r²SCAN predicts that In2BiSb (space group P-4m2) has a bulk modulus K of 40 GPa.
r²SCAN gives Pt2CdZn (space group P4/mmm) a density of states within about 0.2 eV of the Fermi energy of 0.213 states/eV per atom, a mean magnitude of the group velocity on the Fermi surface of 11.67 10⁵ m/s, a ħω_p (directional average) of 7.231 eV, an unscreened plasma energy in the basal plane of 6.775 eV, a ħω_p,c of 8.066 eV and a directionally averaged resistivity–mean free path product of 11.35 10⁻¹⁶ Ω m².
GGA-PBEsol gives KI2 (space group C2/m) (remark: without LO-TO splitting) a highest phonon wavenumber at q = 0 (without LO–TO splitting) of 166 cm-1.
SCAN0 gives ordered Mg0.75Zn0.25O (space group C2/m) (ε_biax = +1.6% in the (010) plane, all other strains zero) a calculated direct gap Eg,dir of 6.483 eV.
HSE gives Nb2Ni2GeSi (space group P4mm) a density of states within about 0.2 eV of the Fermi energy of 0.626 states/eV per atom.
r2SCAN+SOC predicts that BaPdF6 (space group Fm-3m) has a heat of formation of -2.52 eV atom⁻¹.
r2SCAN+D3(BJ) predicts that Cu3PO4 (space group P-3m1) has a mean atomic volume of 11.0 Å³ per atom.
HSE predicts that Sc3NbO (space group Pm-3m) has a density of states within about 0.4 eV of the Fermi energy of 0.803 states/eV per atom.
PET-OMAD-S (machine-learned potential) predicts that ScGa2 (space group P21/m) has a Γ-point frequency of the computational cell's topmost phonon branch of 264.0 cm-1.
OFR2 predicts that AuGeAs (space group R3m) has an electron band mass of 0.18 m₀.
CHGNet 0.3.0 (machine-learned potential) predicts that B20 PtAl (space group P213) (-0.8% biaxial strain in the (111) plane) has a total energy per atom referenced to zero strain of 0.795 meV/atom and a mean in-plane normal stress in the tension-positive convention of -1.119 GPa.
GGA-PBEsol gives Rb4HI2Cl (space group Cmmm) a bulk modulus K of 11 GPa.
GGA-PBEsol gives InPO4 (space group C2221) a mh* (harmonic average over directions) of 3.333 m₀, a shear modulus (VRH average) of 9.09 GPa, a VRH-averaged elastic modulus E of 19.91 GPa, an energy difference ΔE with respect to the I41/amd phase of 53.13 meV/atom and a Poisson's ratio (Voigt–Reuss–Hill average) of 0.096.
MEAM (force field) gives L12-ordered CoPt3 (ε_biax = +3% in the (001) plane, all other strains zero) (remark: without LO-TO splitting) a highest phonon wavenumber at q = 0 (without LO–TO splitting) of 180 cm-1.
PET-OMat-S (machine-learned potential) predicts that MgScIrGe (space group F-43m) has a mean atomic volume of 16.4 Å³ per atom.
AM05 gives bcc V ([111] axis strained by +1.5%, remaining dimensions unchanged) a density of states within about 0.2 eV of the Fermi energy of 1.768 states/eV per atom, a mean magnitude of the group velocity on the Fermi surface of 3.985 10⁵ m/s, a ħω_p (directional average) of 8.291 eV, an unscreened plasma energy in the basal plane of 8.273 eV, a ħω_p,c of 8.328 eV and a directionally averaged resistivity–mean free path product of 3.402 10⁻¹⁶ Ω m². In experiments on unstrained V (Im-3m), the plasma energy is 5.29 eV (from infrared Drude fit, optical), the plasma energy is 5.16 eV (Drude fit by eye to infrared optical constants) and the plasma energy is 5.2 eV.
optB88-vdW gives Pb3ZnS4 (space group P4/mmm) (fixed Pb3SnS4 cell) a calculated direct gap Eg,dir of 0.554 eV.
GGA-PBEsol predicts that Ba4Hf3SnO12 (space group P4/mmm) has a heat of formation of -3.15 eV atom⁻¹.
DD-RSH-CAM predicts that InAlP2 (space group P3m1) (+3% biaxial strain in the (0001) plane) has a calculated direct gap Eg,dir of 2.030 eV. Experiment gives Al0.5In0.5P (alloy, F-43m) a smallest direct gap of 2.69 eV (film, 5 K).
BLYP gives Ba3InO (space group Pm-3m) a density of states within about 0.2 eV of the Fermi energy of 1.005 states/eV per atom.
PBEsol+DMFT gives WPt2Ni (space group P4/mmm) a maximum long-time d-shell magnetic moment in the paramagnetic phase of 0.149 μ_B, a maximum short-time (τ = 0) d-shell moment of 1.043 μ_B and a mass enhancement m*/m of 1.129.
GGA-PBEsol gives Zn2AlBiO6 (space group R3) (remark: doubtful) an average ε∞ of 5.770 and an isotropically averaged refractive index n(λ → ∞) of 2.402.
SG4 gives Au2GaAlO4 (space group Pmma) (remark: doubtful: the gap is so narrow that the bands may be inverted) an electron band mass of 0.46 m₀.
CHGNet 0.3.0+D3(BJ) (machine-learned potential) predicts that ZnTe (space group P63mc) (remark: without LO-TO splitting) has a highest phonon wavenumber at q = 0 (without LO–TO splitting) of 164 cm-1. In experiments on ZnTe (zinc blende, F-43m), the highest zone-centre phonon is 177 cm⁻¹ (single crystal, 300 K, off-resonance Raman).